At the r2SCAN+rVV10 level, Ga2TeS2 (I4_1md) shows a computed electronic band gap of 2.43 eV.

At the HSE06 hybrid DFT level, RaHfS3 (Pm-3m) shows a computed electronic band gap of 1.53 eV.

According to r2SCAN+rVV10, NaMgScBr6 (Fdd2) has a computed electronic band gap of 3.52 eV.

According to HSE06 hybrid DFT, orthorhombic germanium monosulfide (Pnma) has a computed minimum direct band gap of 1.77 eV. Experimentally, it has a smallest direct gap of 1.59 eV (single crystal, 295 K, photoreflectance).

At the r2SCAN+rVV10 level, ordered K0.5Li1.5O (P31m) shows an enthalpy of formation of -1.76 eV per atom.

At the r2SCAN meta-GGA level, the ScNi2In (110) surface (Fm-3m) (remark: on (110), nearest to Ni) shows a r2SCAN dissociative adsorption energy of CH4 (adjacent fragments) of 0.06 eV.

At the r2SCAN+rVV10 level, RbLi2Sb (Fm-3m) shows a computed minimum direct band gap of 1.94 eV.

According to r2SCAN meta-GGA, the half-Heusler MgNiBi (100) surface (ISPIN = 1) has a surface energy σ of 1.09 J m-2.

According to optB86b-vdW, indium antimonate (InSbO4) (P2_12_12) has an enthalpy of formation of -1.59 eV per atom.

According to DFT (PBEsol), TaSBr (Imm2) has a total magnetic moment per atom of 0.00 Bohr magnetons per atom.

According to r2SCAN+rVV10, the Pd4Pb4GeAs (100) surface (Cm) has a surface energy σ of 0.36 J m-2.

According to r2SCAN+D4, CdP2H6Br2 (Cmcm) has a crystal density of 2.94 g/cm^3.

According to r2SCAN meta-GGA, ditungsten carbide (W2C) (P-31m) has an enthalpy of formation of 0.01 eV per atom. In the lab, W2C (phase not stated) shows a formation enthalpy of -6.3 kcal/mol (298 K, combustion calorimetry).

According to r2SCAN meta-GGA, InGeAsO6 (P312) has a total magnetic moment per atom of 0.00 Bohr magnetons per atom.

At the r2SCAN with independent particles and HSE06's gap, at 589 nm level, NaVO2(OH)2 (Fdd2) (gap: HSE06, wavelength: 589, thickness: 500) shows a refractive index n at 589 nm (below the direct band gap) of 1.82 and a Δn at 589 nm (for hν < direct Eg) of 0.137.

At the r2SCAN meta-GGA level, Ba4Ca2Al9 (R3m) shows a V/N of 27.8 Å³/atom.